| formula | symmetry | theory | remark | result | lab value |
|---|---|---|---|---|---|
| eta-Co3Mo3N | - | r²SCAN+rVV10 | - | maximum atomic magnetic moment μ_max 1.91 μ_B; Js 0.82 T; unsigned degree of spin polarisation at EF 32 %; energy gain of the FM state over the most stable alternative spin configuration 82 meV per magnetic atom | - |
| Gd2Mo3O12 | P-421m | r²SCAN | the magnetic order is undecided | maximum atomic magnetic moment μ_max 6.86 μ_B; Js 0.00 T; energy gain of the FM state over the most stable alternative spin configuration 0.0 meV per magnetic atom | - |
| pyrochlore Nd2O7Tc2 | - | r²SCAN | 4f moments left out | maximum atomic magnetic moment μ_max 1.71 μ_B; Js 0.00 T; energy gain of the FM state over the most stable alternative spin configuration -63 meV per magnetic atom | - |
| LiO6Ru2 | P4_2/mnm | r²SCAN | - | maximum atomic magnetic moment μ_max 0.76 μ_B; Js 0.00 T; unsigned degree of spin polarisation at EF 0.00 %; energy gain of the FM state over the most stable alternative spin configuration -42 meV per magnetic atom | - |
| MoN2Sc | R-3m | r²SCAN | - | maximum atomic magnetic moment μ_max 0.68 μ_B; Js 0.00 T; unsigned degree of spin polarisation at EF 0.00 %; energy gain of the FM state over the most stable alternative spin configuration -33 meV per magnetic atom | - |
| Au3Pd4 | R-3m | r²SCAN | the magnetic order is undecided | maximum atomic magnetic moment μ_max 0.43 μ_B; Js 0.14 T; unsigned degree of spin polarisation at EF 66 %; energy gain of the FM state over the most stable alternative spin configuration 1 meV per magnetic atom | - |
| CuMnNaTe2 | P3m1 | r²SCAN+rVV10 | - | maximum atomic magnetic moment μ_max 4.19 μ_B; Js 0.00 T; energy gain of the FM state over the most stable alternative spin configuration -86 meV per magnetic atom | - |
| CaNiO9P2V | Pnma | r²SCAN+U | - | maximum atomic magnetic moment μ_max 1.71 μ_B; Js 0.00 T; energy gain of the FM state over the most stable alternative spin configuration -2 meV per magnetic atom | - |
| KBa7Sr8O16 | C2/m | r²SCAN0 | the magnetic order is undecided | maximum atomic magnetic moment μ_max 0.24 μ_B; Js 0.02 T | - |
| Sr2NiWO6 | I4/m | r²SCAN+U | - | maximum atomic magnetic moment μ_max 1.71 μ_B; Js 0.00 T; energy gain of the FM state over the most stable alternative spin configuration -13 meV per magnetic atom | ordered moment 1.9 μB (tetragonal B-site ordered double perovskite, for Ni, 1.5 K, neutron powder diffraction) |
| L10 CoPt | P4/mmm | r²SCAN | - | maximum atomic magnetic moment μ_max 2.20 μ_B; Js 1.07 T; unsigned degree of spin polarisation at EF 59 %; energy gain of the FM state over the most stable alternative spin configuration 25 meV per magnetic atom | ordered moment 1.7 μB (for Co, on a powder), net moment 1.2 μB/atom |
| LiNiO4Sb | Imma | r²SCAN+U | - | maximum atomic magnetic moment μ_max 1.69 μ_B; Js 0.00 T; energy gain of the FM state over the most stable alternative spin configuration -5 meV per magnetic atom | - |